Simulation summary

Q: What does EAM (force field) give for Ta6WMo in I4/mmm (+0.5% biaxial strain in the (110) plane)?
A: The volume is 17.4 Å³ per atom.

Task: estimate the r2SCAN result for Au₂CuSn₄ in C2/m (under 0.5 GPa pressure).
Answer: volume 22.4 Å³ per atom

Q: What does HSE06 give for TlHBr₂ in I4/mcm?
A: The volume is 29.4 Å³ per atom.

Q: What does r2SCAN+SOC give for K₂TiN₂ in P3̄m1?
A: The volume is 18.5 Å³ per atom.

Task: estimate the HSE06+D3 result for C₆H₂Br₂N₂O in P2₁2₁2₁ (under 2 GPa pressure).
Answer: volume 12.9 Å³ per atom
In the lab, C6H2Br2N2O (P212121) at ambient pressure shows a volume of 13.87 Å³/atom (200 K, diffraction).

Q: What does MS-B86bl give for ZrSnSi₂O₈ in I4̄ (-1.5% isotropic strain within the (001) plane)?
A: The volume is 9.9 Å³ per atom.

Q: What does r2SCAN give for FeNi₄Zn₃ in P4/mmm?
A: The volume is 11.6 Å³ per atom.

Q: What does vdW-DF-cx give for B2 VRu (under 4 GPa pressure)?
A: The volume is 13.1 Å³ per atom.
In the lab, VRu (Pm-3m) at ambient pressure shows a volume of 13.50 Å³/atom (diffraction).

Q: What does PBEsol give for La₄RuAg₃ in Pmm2?
A: The volume is 26.2 Å³ per atom.

Task: estimate the PET-MAD-S 1.6 (machine-learned potential) result for InAl₃NAs₃ in P3m1.
Answer: volume 20.9 Å³ per atom

Q: What does BLYP give for LiHf₂Cl₆ in P3̄1m (under 1 GPa pressure)?
A: The volume is 22.4 Å³ per atom.

Q: What does HSE06 give for Al2TaPO8 in Cmmm (at 6 GPa)?
A: The volume is 8.9 Å³ per atom.

Q: What does PBEsol give for Na8Mo2N4SO3 in P1?
A: The volume is 16.2 Å³ per atom.

Task: estimate the HSE06 result for Ta₃In₂S₆ in R32 (remark: doubtful: it relaxed to a cell whose proportions differ from the given one's by over 8%).
Answer: volume 22.8 Å³ per atom

Task: estimate the HSE06 result for Cd4S3Se in Pm.
Answer: volume 26.4 Å³ per atom

Q: What does GFN1-xTB (tight binding) give for TaW₃Se₈ in P6̄m2 ([112̄0] axis strained uniaxially by +1%)?
A: The volume is 18.8 Å³ per atom.

Task: estimate the r2SCAN+D3(BJ) result for γ-selenium dioxide in Pmc2₁ (-3% isotropic strain within the (001) plane).
Answer: volume 13.6 Å³ per atom
When unstrained SeO2 (P42/mbc) is measured, the volume is 14.65 Å³/atom (173 K, diffraction).

Task: estimate the PBEsol result for Ba₂Sr₂Se₃Te in Pmmm (-2% isotropic strain within the (001) plane).
Answer: volume 33.6 Å³ per atom

Q: What does PET-OMat-S (machine-learned potential) give for Al4CO4 in Cmc21 (+2% biaxial strain in the (001) plane)?
A: The volume is 13.0 Å³ per atom.
In experiments on unstrained Al4CO4 (Cmc21), the volume is 12.46 Å³/atom (diffraction).

Task: estimate the SevenNet-0 (machine-learned potential) result for GdCN₂F in Cmcm.
Answer: volume 12.5 Å³ per atom

Task: estimate the r2SCAN-L result for Ca₂PdPt₅Al₄ in Cmmm.
Answer: volume 17.9 Å³ per atom

Q: What does PBEsol give for PtCo₄ in I4/m?
A: The volume is 11.4 Å³ per atom.

Task: estimate the PBEsol result for Fe₄Ti₃Si in Im3̄m (under 10 GPa pressure).
Answer: volume 11.3 Å³ per atom

Q: What does r2SCAN+D3(BJ)-ATM give for YRu₃AlSn in P6₃/mmc (+3.6% isotropic strain within the (0001) plane)?
A: The volume is 18.9 Å³ per atom.